## CdSnTeSe (No. 123), at a pressure of 2 GPa
r²SCAN results
volume: 26.7 Å³ per atom

## NiTaTiSi3 (No. 38)
BEEF-vdW results
volume: 14.2 Å³ per atom

## La2Co3RuGe4 (P-4m2)
GGA-PBEsol results
density of electronic states g(E) within roughly 0.2 eV on either side of the Fermi level: 0.680 states/eV per atom
near-EF spin polarization: 19.53 %
VRH shear modulus G: 64.69 GPa
Young's modulus (Voigt–Reuss–Hill average): 165.0 GPa
C11: 210.1 GPa
C12: 78.98 GPa

## fcc copper
GGA-PBEsol results
K0: 166 GPa
expt.: bulk modulus 140 GPa (fcc)

## Mn2Cl2BrI (No. 160), -0.5% [0001] uniaxial strain
GW (G0W0 from r2SCAN) results
computed Eg: 3.92 eV

## Ni7Ag2 (P-62m)
GGA-PBEsol results
density of electronic states g(E) within roughly 0.2 eV on either side of the Fermi level: 1.761 states/eV per atom
near-EF spin polarization: -80.15 %
VRH shear modulus G: 19.99 GPa
Young's modulus (Voigt–Reuss–Hill average): 57.80 GPa
C11: 217.1 GPa
C12: 206.9 GPa

## Zn2Hg3S5 (No. 160)
Stillinger-Weber (force field) results
volume: 22.9 Å³ per atom

## Cu5Au (No. 59), +0.75% [001] uniaxial strain
PET-OMat-S (machine-learned potential) results
E_strain: 0.204 meV per atom
uniaxial stress (tension positive): 0.685 GPa

## 2H-copper aluminum oxide, +2.4% strain along the [11-20] axis, no transverse cell relaxation
mTASK results
computed smallest direct gap: 3.344 eV

## C4H7N3S2 (No. 14)
SevenNet-0+D3(BJ) (machine-learned potential) results
remark: doubtful: it relaxed to a cell whose proportions differ from the given one's by over 8%
K0: 13 GPa

## SiGe (No. 115), under biaxial strain of +1.5% in the (100) plane
B3LYP results
strong-absorption edge at α = 10 × 10⁴ cm⁻¹: 3.083 eV
R(589 nm): 32.67 %
real part of the complex refractive index at 589 nm: 3.668
589 nm extinction coefficient: 0.024
real part of the complex refractive index at 193 nm: 1.808
193 nm extinction coefficient: 3.339

## GaFe6Si (No. 166)
PET-OMat-S (machine-learned potential) results
volume: 11.4 Å³ per atom

## CuLaSb (No. 194)
PET-OMat-S (machine-learned potential) results
volume: 24.8 Å³ per atom

## Cu2MnGeS4 (I-42m)
PBEsol+SOC results
max. atomic spin moment ms: 4.188 Bohr magnetons
magnitude of the largest atomic orbital magnetic moment: 0.004 Bohr magnetons
expt.: Cu2MnGeS4 (Pmn21): ordered moment 4.3 μB (for Mn, neutron diffraction)

## AlCu5NiRu (No. 25), at a pressure of 8 GPa
r²SCAN results
computed Eg: 0.00 eV

## BiIn5Au6 (No. 155), +3% [1-100] uniaxial strain
LDA results
density of electronic states g(E) within roughly 0.4 eV on either side of the Fermi level: 0.372 states/eV per atom

## Au3Ag5 (No. 10)
GGA-PBEsol results
frequency of the lowest Γ-point optical mode (negative values denote imaginary frequencies): 59.27 cm⁻¹

## AgCdPS4 (I-4)
r²SCAN results
volume: 24.5 Å³ per atom

## Sn3Y5 (No. 193)
r²SCAN results
volume: 28.6 Å³ per atom
expt.: volume 28.03 Å³/atom (diffraction)

## Ni2Ru4Lu5Y (No. 139), at a pressure of 4.5 GPa
r2SCAN+SOC results
density of electronic states g(E) within roughly 0.4 eV on either side of the Fermi level: 0.472 states/eV per atom

## Os4CuV5 (No. 123)
r2SCAN-L results
density of electronic states g(E) within roughly 0.2 eV on either side of the Fermi level: 1.264 states/eV per atom

## Ni2TiSi6 (No. 71), under biaxial strain of -1% in the (010) plane
GGA-PBEsol results
volume: 13.8 Å³ per atom

## Pd8Mo (No. 139), under biaxial strain of +1.5% in the (001) plane
r²SCAN results
remark: doubtful: the average over energy may be far from the value at the Fermi level itself, and can even change the other way
density of electronic states g(E) within roughly 0.2 eV on either side of the Fermi level: 0.812 states/eV per atom

## Pd2Ge3 (P63/mmc)
PET-OMAD-S (machine-learned potential) results
C44: 31.67 GPa
isotropic Poisson ratio (VRH): 0.421
polycrystalline longitudinal sound velocity: 4.155 km/s
isotropic aggregate VS: 1.536 km/s
Debye temperature derived from elastic moduli: 201.1 K

## Fe2Co2Si (R-3m)
PET-OMat-S (machine-learned potential) results
heat of formation: -0.28 eV per atom

## scheelite lutetium orthovanadate
HSE06 results
computed Eg: 4.13 eV
expt.: LuVO4 (I41/amd): band gap 3.8 eV (single crystal)

## AlY8Sb3Te4 (No. 166)
r²SCAN results
volume: 29.6 Å³ per atom

## MnNF (No. 31), at a pressure of 4 GPa
GGA-PBEsol results
remark: doubtful: it relaxed to a cell whose proportions differ from the given one's by over 8%
volume: 9.4 Å³ per atom

## Ga2Fe6N (No. 123), under biaxial strain of +1.6% in the (001) plane
HSE06 results
computed Eg: 0.00 eV

## theta-Al2O3 (C2/m)
HSE06 results
shortest center-to-vertex distance in the O coordination polyhedron: 1.753 Å
largest O–ligand distance in the first coordination shell: 1.999 Å

## SnCdS (No. 156), under biaxial strain of +2.4% in the (0001) plane
HSE12s results
density of electronic states g(E) within roughly 0.2 eV on either side of the Fermi level: 0.278 states/eV per atom
mean carrier speed at the Fermi energy: 7.045 10⁵ m/s

## GaScRbF7 (No. 71)
GGA-PBEsol results
electron effective mass m*: 0.65 m₀